Computed values

Compound & Space group & Case & Functional & Remark & Result & experimental value \\
\hline
V3Cr5 & P4/mmm & (110) surface, 6.1 Å film & DFT-r2SCAN & - & γ_surf 3.42 J/m2 & - \\
Cd2Hg3Te5 & Cm & - & r²SCAN+rVV10 & - & calculated HOMO-LUMO energy gap ΔE_HL 0.153 eV & - \\
monoclinic Ba4CaO6Sr & C2/m, #12 & - & DFT-PBEsol & - & electron effective mass 0.50 mₑ & - \\
tetragonal O4TiV & I4_1md, #109 & - & DFT-r2SCAN & - & N(E) within ~0.4 eV of E_F 0.283 states/eV per atom; DOS spin polarization near E_F 99.85 %; max. atomic spin moment m_s 1.054 μB; energy of mixing ΔE_mix (reference states: VO2 and TiO2, both in space group P42/mnm) 21.64 meV per atom & - \\
hexagonal AuPt & P6_3/mmc, #194 & neutral antisite Au on the Pt sublattice (Au(Pt)), 48-atom host supercell & DFT-r2SCAN & - & mean radial displacement of the defect's first coordination shell (positive outward) 0.019 Å; greatest distance moved by any host atom 0.028 Å & - \\
monoclinic ordered In0.8Ga0.2P0.4As0.6 (100) & C2, #5 & film 18.7 angstroms in thickness & HISS & doubtful: it includes the strain energy of another functional's geometry & γ_surf 1.06 J/m2 & - \\
tetragonal CaMgP4Si2 (100) & I-4, #82 & film 15.8 angstroms in thickness & optB88-vdW & - & ionization potential 5.60 eV & - \\
ScRu4Sn6 & I-42m & - & DFT-PBEsol & - & formation energy from the elements -0.27 eV atom⁻¹ & - \\
monoclinic As2GaIn6P5 & Cm, #8 & neutral vacancy on the In sublattice (V(In)) (site 3 of 6), 42-atom cell, chemical potentials of the pure elements & r²SCAN+D3(BJ) & doubtful & formation energy E_f 3.49 eV & - \\
α-Cl2Mg & - & isolated sheet, 1 ML & GW (G₀W₀@r²SCAN) & doubtful & calculated lowest direct band-gap energy E_dir 9.930 eV & bulk Cl2Mg (R-3m): band gap = 9.2 eV \\
rhombohedral CGe3 (11-20) & R-3m, #166 & film 7.3 angstroms in thickness & DFT-HSE06 & - & N(E) within ~0.2 eV of E_F 0.216 states/eV per atom & - \\
tetragonal Mg2Pd3Zn (110) & P4/mmm, #123 & film 6.3 angstroms in thickness & DFT-r2SCAN & - & calculated energy band gap 0.00 eV & - \\
RbMgBi & P4/nmm & (100) surface, 9.9 Å film & HISS & - & ionization potential 3.62 eV & - \\
trigonal Al2MoN2Zr3 (11-20) & P3m1, #156 & film 7.9 angstroms in thickness & DFT-r2SCAN & - & γ_surf 1.80 J/m2 & - \\
ZnMoN2 & P63/mmc & - & DFT-HSE06 & - & calculated lowest direct band-gap energy E_dir 2.383 eV & - \\
TeBr4 & P-1 & - & DD-PBE0 & - & calculated max. energy gap near E_F 3.092 eV; calculated HOMO-LUMO energy gap ΔE_HL 3.092 eV & - \\
hexagonal Te2W & P-6m2, #187 & isolated sheet, 1 ML & DFT-r2SCAN & - & calculated energy band gap 1.18 eV & Te2W (6-layer polytype, Pmn21): band gap = 0.03 eV (film, doped, 2 layers, 10 K, ARPES) \\
tetragonal Ce2PbPd2 (100) & P4/mbm, #127 & film 7.8 angstroms in thickness & r²SCAN+SOC & - & work function Φ 2.79 eV & - \\
tetragonal Pt2Ta (110) & I4/mmm, #139 & film 4.8 angstroms in thickness & AM05 & - & N(E) within ~0.2 eV of E_F 0.666 states/eV per atom & - \\
chalcopyrite CdP2Sn & I-42d, #122 & Ni-on-Sn substitution (Ni(Sn)), 1 out of 8 & DFT-PBEsol & - & substitution energy E_sub 1.21 eV & - \\
cubic As4CoIr3Ti4 & P-43m, #215 & - & DFT-PBEsol & doubtful & static dielectric constant ε_0 27.0 & - \\
SrPbCuO2F2 & Cmcm & - & SevenNet-l3i5 (machine-learned potential) & - & G_Hill 34.65 GPa; E_Hill 92.22 GPa; maximum zone-centre phonon frequency ω_max of the modelled cell 396.8 cm-1; energy of mixing ΔE_mix (reference states: Sr2CuO2F2 and Pb2CuO2F2, both in space group I4/mmm) -9.818 meV per atom; VRH Poisson's ratio 0.331; v_L (polycrystal) 4.522 km/s & - \\
hexagonal AuInSc (11-20) & P6_3/mmc, #194 & film 9.5 angstroms in thickness & DFT-r2SCAN & - & N(E) within ~0.2 eV of E_F 0.697 states/eV per atom & - \\
LaPd5Ag2 & I4/mmm & (100) surface, 4.2 Å film & DFT-r2SCAN & - & work function Φ 3.95 eV & - \\